Computed values

When t-ZrO2 (+0.5% [001] uniaxial strain) is calculated with PBE, the strain averaged over the two transverse directions is -0.047 %.
We ran r²SCAN on Pb3Sn2S4Se [Cm] (remark: doubtful: it includes the strain energy of another functional's geometry) and found that its formation enthalpy is -0.56 eV per atom.
When Hf3SSe5 [#146] is calculated with optB88-vdW, the electron effective mass is 0.50 mₑ.
We ran optB88-vdW on an isolated sheet of HfSnS4 (in the HfSnSe4 lattice) and found that its conduction band minimum below the vacuum level is 6.68 eV.
When a sheet of Cu2WS4 (+1% biaxial strain in its plane) is calculated with PBEsol, the ionisation energy is 5.72 eV.
We ran r²SCAN on CdCoO2 [#166] ((11-20) in-plane biaxial strain of -3.6%) and found that its average DOS within approximately ±0.2 eV of the Fermi level is 0.028 states/eV per atom, its spin polarization near EF is -70.70 % and its highest spin magnetic moment among all atomic sites is 2.520 μB.
We ran PBEsol on Na2CoAlO4 [#12] (-2.4% [001] uniaxial strain) and found that its lattice parameter along the a axis is 10.65 Å, its unit-cell parameter b is 2.894 Å, its c lattice constant is 4.845 Å, its ρ_calc is 4.399 g/cm3, its average nearest-neighbor distance ⟨dNN⟩ is 2.009 Å and its d_min(Co–first shell) is 1.930 Å.
We ran GFN1-xTB (tight binding) on In5GaN6 [#156] and found that its average volume per atom is 16.6 Å^3/atom.
When Hf2TiVO8 [#6] is calculated with PBEsol, the average volume per atom is 18.3 Å^3/atom.
When Ti2Ta2Ru5Al [#38] (-1% [001] uniaxial strain) is calculated with MACE-MPA-0 (machine-learned potential), the average volume per atom is 14.8 Å^3/atom.
We ran PBE+U on Ba5Nb4MnO15 [#166] and found that its lattice parameter along the a axis is 5.882 Å and its c lattice constant is 36.06 Å.
We ran r²SCAN on InGaAlP3 [#156] ((0001) in-plane biaxial strain of -1%) and found that its average volume per atom is 21.8 Å^3/atom.
We ran revPBE on PtGe [#216] and found that its average DOS within approximately ±0.2 eV of the Fermi level is 0.438 states/eV per atom and its average electron speed at the Fermi level is 9.169 10⁵ m/s.
When LiMnPO4 [#62] (under uniaxial strain of +3% in the [001] direction, other dimensions fixed) is calculated with PET-OMat-S (machine-learned potential) (remark: not the ground state), the E_strain is 4.686 meV per atom and the applied uniaxial stress (σ > 0 for tension) is 4.369 GPa.
We ran PBE+U on Gd2Pt7SiP3 [I-4m2] and found that its formation enthalpy is -0.84 eV per atom.
We ran PBE on perovskite LaVO3 [#62] ((001) in-plane biaxial strain of +0.5%) and found that its calculated bandgap energy is 0.00 eV. When unstrained LaVO3 (Pnma) is measured, the band gap is 1.1 eV (optical spectroscopy).
When MoRuSi [#216] is calculated with PBEsol, the ρ_calc is 7.852 g/cm3, the average nearest-neighbor distance ⟨dNN⟩ is 2.491 Å, the lattice parameter along the a axis is 5.753 Å and the mean Ru-site bond distance (CN = 8) is 2.491 Å.
When BaLaAl2Ge2 [#25] is calculated with PET-MAD-S 1.6 (machine-learned potential), the average volume per atom is 25.8 Å^3/atom.
We ran PBEsol on IrPt2NiSi4 [#6] ((100) in-plane biaxial strain of -3%) and found that its average volume per atom is 13.6 Å^3/atom.
We ran PBE0 on Cd3SeTe2 [#8] (ordering with Cm symmetry, 39% of pairs unlike) and found that its calculated bandgap energy is 2.04 eV.
When BaSnO2 [#99] is calculated with LDA (remark: without LO-TO splitting), the top zone-centre optical mode is 333 cm^-1.
We ran MACE-MPA-0 (machine-learned potential) on VReSe4 [#187] (remark: doubtful: it includes the strain energy of another functional's geometry) and found that its formation enthalpy is -0.36 eV per atom.
When SiGe [#166] ((0001) in-plane biaxial strain of +1%) is calculated with SevenNet-l3i5 (machine-learned potential), the average volume per atom is 22.2 Å^3/atom.
When InGaTe2 [#23] is calculated with PBEsol, the average volume per atom is 28.5 Å^3/atom.
We ran LDA on CsCl-type LiPd [#221] and found that its bulk elastic modulus is 101 GPa.
We ran LDA on ZrVSe4 [#7] and found that its magnetic moment is 0.17 μB per atom.
We ran PET-MAD-S 1.6 (machine-learned potential) on B2 AuCd (remark: without LO-TO splitting) and found that its top zone-centre optical mode is 113 cm^-1.
We ran PET-OMat-S (machine-learned potential) on In2GaAsSb2 [#156] and found that its formation enthalpy is -0.15 eV per atom.
When Rb2O6BrCl [#8] (in the Cs2O6BrCl lattice) is calculated with PBE (remark: doubtful), the harmonic mean of the directional hole effective masses is 5.744 mₑ.
We ran MACE-MPA-0 (machine-learned potential) on Ta2Nb5N7 [#12] (remark: without LO-TO splitting) and found that its top zone-centre optical mode is 561 cm^-1.
We ran r2SCAN+rVV10 on rhombohedral CrBr3 and found that its highest spin magnetic moment among all atomic sites is 2.846 μB. Measurements on CrBr3 (R-3) find an ordered moment of 2.74 μB (rhombohedral layered, for Cr, 6 K, neutron powder diffraction).
When HfZrN2 [#51] is calculated with PBEsol, the average volume per atom is 11.6 Å^3/atom.